DFT results

1. Na2YBiTe3Se (Pm), +2% biaxial strain in the (010) plane: DFT (PBEsol) volume per atom 30.9 Å^3/atom
2. cubic HfTa₃P₄ (No. 221): HSE06 hybrid DFT volume per atom 16.3 Å^3/atom
3. anatase HfO₂, -2% [001] uniaxial strain: PET-OMAD-S+D3(BJ) (machine-learned potential) volume per atom 13.5 Å^3/atom; vs expt.: unstrained HfO2 (P21/c): volume = 11.53 Å³/atom (diffraction)
4. trigonal ordered MoS₀.₅Te₁.₅ (No. 164), ε_biax = -2% in the (0001) plane: DFT-LDA volume per atom 21.5 Å^3/atom
5. A15 Nb₃Au, ε_biax = +1.5% in the (111) plane: r2SCAN meta-GGA volume per atom 17.9 Å^3/atom; vs expt.: unstrained Nb3Au (Pm-3n): volume = 17.56 Å³/atom (diffraction)
6. ZrZn2Si (P4/mmm): r2SCAN meta-GGA volume per atom 15.8 Å^3/atom
7. trigonal Cu₂Al₃ (No. 164): PBEsol+D3(BJ) volume per atom 14.0 Å^3/atom
8. monoclinic ordered CdS₀.₅Se₀.₅ (No. 8): PET-OMat-S (machine-learned potential) volume per atom 28.0 Å^3/atom